First-principles data

ZnAl4Sb4S (space group R3m, No. 160) was studied in r²SCAN, where its hole eff. mass (directional harmonic avg.) equals 0.233 mₑ.

BP (boron monophosphide) (space group P4_2/mnm, No. 136) was studied in SevenNet-l3i5 (machine-learned potential), where its cell volume per atom equals 12.0 Å³/atom. In the lab, BP (F-43m) shows a volume of 11.68 Å³/atom (diffraction).

Within MACE-MPA-0 (machine-learned potential), Lu6As2Sb3Bi (space group C2/m, No. 12) (remark: without LO-TO splitting) is found to have a highest phonon wavenumber at q = 0 (without LO–TO splitting) of 166 1/cm.

MgZn2Se3 (space group P-3m1) was studied in MACE-MPA-0 (machine-learned potential), where its second-order elastic constant C44 equals 33.93 GPa, its polycrystalline Poisson's ratio ν (Hill average) equals 0.276, its polycrystalline longitudinal sound velocity equals 4.578 km/s, its transverse sound velocity vt of the polycrystalline aggregate equals 2.548 km/s and its Debye temperature from elastic wave velocities equals 312.4 K.

Within HSE, sodium strontium rhodium fluoride (NaSrRhF6) (space group P312, No. 149) ((0001) plane strained biaxially by +0.8%) (remark: doubtful) is found to have a me* of 4.20 mₑ.

Within rVV10, TiRe3S4Se4 (space group P3m1, No. 156) is found to have a D(E) averaged from about 0.4 eV below to about 0.4 eV above EF of 0.840 states/eV per atom.

Within r²SCAN+rVV10, YTaPb intermetallic (space group P4/nmm, No. 129) (in the unit cell of YTaGe) is found to have a D(E) averaged from about 0.2 eV below to about 0.2 eV above EF of 0.785 states/eV per atom.

Within r²SCAN, Sc2Zn5Ga (space group Amm2) is found to have a cell volume per atom of 16.2 Å³/atom.

Within HSEsol+SOC, NiAs-type aluminium arsenide (space group P6_3/mmc, No. 194) (-1% [0001] uniaxial strain) is found to have a D(E) averaged from about 0.2 eV below to about 0.2 eV above EF of 0.126 states/eV per atom, an energy relative to the unstrained structure of 0.551 meV atom⁻¹ and a uniaxial stress (tension positive) of -1.282 GPa.

Al2Ge2O7 (space group C2/m, No. 12) (under 9 GPa pressure) was studied in GGA-PBEsol, where its cell volume per atom equals 10.3 Å³/atom. In the lab, Al2Ge2O7 (C2/c) at ambient pressure shows a volume of 11.39 Å³/atom (diffraction).

WIr2Co intermetallic (space group Amm2, No. 38) was studied in r²SCAN, where its D(E) averaged from about 0.2 eV below to about 0.2 eV above EF equals 0.447 states/eV per atom, its electron spin polarization in an energy window around EF equals 18.44 %, its GH equals 174.2 GPa, its polycrystalline Young's modulus (Hill) equals 443.4 GPa, its maximum site-projected spin moment equals 1.494 μ_B and its polycrystalline Poisson's ratio ν (Hill average) equals 0.272.

Within r²SCAN+rVV10, Ta4OsFe3 (space group P4/mmm) is found to have a cell volume per atom of 14.8 Å³/atom.

strontium gold arsenide (SrAuAs) (space group P-6m2, No. 187) ((0001) plane strained biaxially by +2.4%) was studied in r²SCAN, where its D(E) averaged from about 0.2 eV below to about 0.2 eV above EF equals 0.034 states/eV per atom and its mean in-plane stress (negative in compression) equals 4.147 GPa.

Within PET-OMAD-S (machine-learned potential), niobium tungsten titanium carbide (Nb3WTi2C6) (space group P-3m1, No. 164) is found to have a lowest zone-centre optic mode frequency (negative when imaginary) of 64.27 1/cm.

LaIrInGa4 intermetallic (space group P4/mmm, No. 123) was studied in SevenNet-l3i5 (machine-learned potential), where its cell volume per atom equals 20.6 Å³/atom.

Within PET-MAD-S 1.6 (machine-learned potential), Mg2Au2Ga intermetallic (space group Fdd2, No. 43) (remark: without LO-TO splitting) is found to have a highest phonon wavenumber at q = 0 (without LO–TO splitting) of 228 1/cm.

Mg5PdIn intermetallic (space group P4/mmm, No. 123) was studied in HSEsol, where its cell volume per atom equals 20.8 Å³/atom.

Within GAM, Al4Co5 intermetallic (space group I4/mmm, No. 139) (in the unit cell of Fe4Co5) is found to have a D(E) averaged from about 0.2 eV below to about 0.2 eV above EF of 0.866 states/eV per atom and a maximum site-projected spin moment of 1.564 μ_B.

europium iron carbide (Eu3Fe2C6) (space group P6_3/m, No. 176) was studied in PBE+U, where its cell parameter a equals 8.175 Å and its c equals 5.272 Å.

Within PET-MAD-S 1.6 (machine-learned potential), SnPbSi4CGe5 (space group R3) (+2.4% biaxial strain in the (0001) plane, other dimensions held) is found to have an energy relative to the unstrained structure of 12.46 meV atom⁻¹ and a mean in-plane stress (negative in compression) of 3.677 GPa.

LaTaO4 (lanthanum orthotantalate) (space group Pbca, No. 61) was studied in GGA-PBEsol, where its cell volume per atom equals 13.7 Å³/atom. Experimentally, it has a volume of 13.66 Å³/atom (diffraction).

Within GGA-PBEsol, Pb3Hg2S4Se (space group I-4m2, No. 119) is found to have a cell volume per atom of 31.5 Å³/atom.

TiSe2 (space group R-3m) (at 4 GPa) was studied in HSE06+D3(BJ), where its D(E) averaged from about 0.2 eV below to about 0.2 eV above EF equals 0.159 states/eV per atom and its ⟨vF⟩ equals 5.138 10⁵ m/s.

Within HSE, AgIn6Sn intermetallic (space group P4/mmm, No. 123) is found to have a D(E) averaged from about 0.2 eV below to about 0.2 eV above EF of 0.396 states/eV per atom.

Within HISS, Hg7Cu intermetallic (space group Cmmm, No. 65) is found to have a D(E) averaged from about 0.2 eV below to about 0.2 eV above EF of 0.245 states/eV per atom.

Ba2Ag4InSn3 intermetallic (space group P-4m2, No. 115) was studied in GGA-PBEsol, where its compression modulus equals 58 GPa.

Within PET-OMAD-S (machine-learned potential), scandium yttrium gallium nitride (Sc6YGaN8) (space group C2, No. 5) is found to have a cell volume per atom of 11.4 Å³/atom.

Hf4NbC4 (space group I4/m) (-3% biaxial strain in the (001) plane) was studied in PET-MAD-S 1.6 (machine-learned potential), where its cell volume per atom equals 12.8 Å³/atom.

Within TM, MgCo4Ga3 (space group P4/mmm) is found to have a computed electronic band gap of 0.00 eV.

Within rMS-RPBEl, Sr3PtAl2InGe2 (space group Amm2) (on the lattice of Sr3PtAl2InSn2) is found to have a D(E) averaged from about 0.2 eV below to about 0.2 eV above EF of 0.425 states/eV per atom.

CaScAu intermetallic (space group P-62m, No. 189) was studied in LDA, where its D(E) averaged from about 0.2 eV below to about 0.2 eV above EF equals 1.135 states/eV per atom.

Within SG4, Hf4AlC2Se (space group P-6m2) (+0.75% biaxial strain in the (0001) plane) is found to have a D(E) averaged from about 0.2 eV below to about 0.2 eV above EF of 0.191 states/eV per atom, an energy relative to the unstrained structure of 1.855 meV atom⁻¹ and a mean in-plane stress (negative in compression) of 2.468 GPa.